Simulation summary

Task: estimate the DFT-HSE06 result for ScV2N3 (space group Immm) (on the lattice of ScTi2N3).
Answer: calculated band gap 0.0 eV

Task: estimate the HSE12+SOC result for LuTaS4 (space group C2/c) (+1.5% strain along the [001] axis, no transverse cell relaxation).
Answer: lowest optical phonon at the zone centre (negative if imaginary) 68.72 cm⁻¹

Q: What does DFT-HSE06 give for Au2HgSiS3Se (space group Cm)?
A: The formation energy is -0.3 eV/atom.

Q: What does DFT-PBEsol give for PbSi5 (space group C2/m) (+2.4% biaxial strain in the (001) plane)?
A: The volume is 24 Å³/atom.

Q: What does rev-vdW-DF2 give for Pb5Ge4Si3 (space group P3m1) (remark: doubtful: it includes the strain energy of another functional's geometry)?
A: The formation energy is 0.4 eV/atom.

Q: What does sX-LDA give for hexagonal yttrium(III) oxide (space group P-3m1) (shear strain of +3.6% between the [0001] and [11-20] directions)?
A: The calculated smallest direct gap is 5.657 eV.
Experimentally, unstrained Y2O3 (Ia-3) has a band gap of 5.6 eV (approximate value).

Q: What does GFN1-xTB (tight binding) give for 3R-WS2 (space group R3m) (at 1 GPa) (remark: doubtful: it relaxed to a cell whose proportions differ from the given one's by over 8%)?
A: The volume is 17 Å³/atom.
When WS2 (R3m) at ambient pressure is measured, the volume is 17.74 Å³/atom (diffraction).

Task: estimate the DFT-r2SCAN result for CuNi2Co3 (space group P4/mmm) (constrained to the PtNi2Co3 lattice).
Answer: mean distance to the nearest neighbour 2.526 Å and mean distance from the Cu site to its 12 nearest neighbours 2.577 Å